Simulation summary

| crystal | space group | system | functional | volume per atom [Å³ per atom] | experiment |
|---|---|---|---|---|---|
| ordered Zr0.25Ti0.75O2 | C222 | - | GFN1-xTB (tight binding) | 10.8 | - |
| In4Ga2Sb3As3 | Cm | - | PET-MAD-S 1.6 (machine-learned potential) | 29.6 | - |
| fluorite-type nickel disilicide | - | uniaxial [001] strain of +1.2% | PET-OMat-S (machine-learned potential) | 13.4 | unstrained NiSi2 (Fm-3m): volume 13.17 Å³/atom (diffraction) |
| ordered Cd0.5Mg0.5S0.75Se0.25 | P3m1 | - | MACE-MPA-0 (machine-learned potential) | 25.8 | - |
| ilmenite-type LiTaO3 | R-3 | - | revPBE | 12.0 | LiTaO3 (R3c): volume 10.57 Å³/atom (293 K, diffraction) |
| GdYBi2 | R-3m | - | PET-OMat-S (machine-learned potential) | 32.4 | - |
| ordered Hg0.2Zn0.8S | R3m | uniaxial [1-100] strain of -1% | Stillinger-Weber (force field) | 20.7 | - |
| silicon dioxide (SiO2) | P6322 | ε_biax = -1.2% in the (0001) plane | SevenNet-0+D3(BJ) (machine-learned potential) | 15.3 | unstrained SiO2 (P3121): volume 12.56 Å³/atom (diffraction) |
| NiGe | P63/mmc | - | PET-OMat-S (machine-learned potential) | 14.1 | NiGe (Pnma): volume 13.40 Å³/atom (diffraction) |
| Mg5ZnS6 | C2/m | uniaxial [100] strain of +2% | SevenNet-0 (machine-learned potential) | 17.8 | - |
| Sn2Si6C7Ge | P3m1 | ε_biax = -3% in the (0001) plane | PET-MAD-S 1.6 (machine-learned potential) | 12.5 | - |
| Li3Fe4SbO8 | C2/m | - | PBE+U | 10.4 | - |
| MgBi2TiO6 | R-3 | -1.5% biaxial strain in the (0001) plane | DFT-PBEsol | 12.0 | - |
| Cs2AgBiIBr5 | I4mm | at 2 GPa | DFT-PBE | 36.5 | - |
| ordered In0.4Ga0.4Al0.2N | C2221 | - | DFT-PBE | 13.1 | - |
| Y9Sc2InN12 | C2/m | uniaxial [001] strain of +3% | PET-OMat-S (machine-learned potential) | 14.3 | - |